| Crystal | Space group | System | Method | Modulus of rigidity [GPa] | Elastic modulus [GPa] | measured |
|---|---|---|---|---|---|---|
| rhombohedral MnNi3Mg3O8 | R-3m | - | r²SCAN+U | 104 | 259 | - |
| trigonal WAl2O6 | P-31m | - | r²SCAN+U | 186 | 453 | - |
| orthorhombic RhNbP | Pnma | - | r²SCAN+rVV10 | 94 | 250 | - |
| ScPd5Sn | P4/mmm | - | r²SCAN+rVV10 | 59 | 156 | - |
| orthorhombic NbSi | Immm | - | r2SCAN meta-GGA | 99 | 250 | - |
| Ti4Ga2AlGe5 | I-4m2 | - | r2SCAN meta-GGA | 85 | 205 | - |
| orthorhombic Ti5Si4 | Pnma | - | DFT (PBEsol) | 102 | 250 | Ti5Si4 (P41212): Young's modulus = 241 GPa (polycrystal, nanoindentation at 50 mN) |
| Nb3Mo | Fm-3m | - | r2SCAN meta-GGA | 28 | 81 | - |
| ZrPd5Si | P4/mmm | - | r2SCAN meta-GGA | 66 | 177 | - |
| tetragonal YNaSi4 | I-4m2 | - | r2SCAN meta-GGA | 40 | 103 | - |
| Ni4Sb3Te5 | R3 | - | r²SCAN+rVV10 | 50 | 126 | - |
| Ti2C | R-3m | - | r2SCAN meta-GGA | 69 | 179 | - |
| monoclinic Zn7Cd8ReSi16P32 | C2 | - | r2SCAN meta-GGA | 49 | 124 | - |
| rhombohedral WMn3O6 | R3 | - | r2SCAN meta-GGA | 49 | 132 | - |
| hexagonal GeSb4Te7 | - | spin-unpolarized | r²SCAN+D4 | 21.2 | 51.8 | - |
| Ti2Cr2C3 | C2/m | - | r2SCAN meta-GGA | 137 | 334 | - |
| HfNbCu | P4/nmm | - | r2SCAN meta-GGA | 57 | 152 | - |
| cubic SrHfO3 | Pm-3m | - | r2SCAN meta-GGA | 107 | 266 | SrHfO3 (orthorhombic perovskite, Pnma): shear modulus = 87.9 GPa (ceramic, 298 K, 91% dense, ultrasonic pulse-echo), Young's modulus = 220 GPa (ceramic, 298 K, 91% dense, ultrasonic pulse-echo) |
| rhombohedral GaTmTe2 | R-3m | - | r²SCAN+rVV10 | 27 | 65 | - |
| CaGa2Te4 | Cccm | - | r²SCAN+rVV10 | 18 | 45 | - |
| triclinic Mo4La3O16F | P-1 | - | r2SCAN meta-GGA | 27 | 70 | - |
| orthorhombic Ti2Ge3 | Immm | - | r2SCAN meta-GGA | 74 | 185 | - |
| tetragonal Nb2B | I4/mcm | - | r2SCAN meta-GGA | 157 | 383 | - |
| orthorhombic Zn5Fe3 | Cmmm | - | r2SCAN meta-GGA | 55 | 144 | - |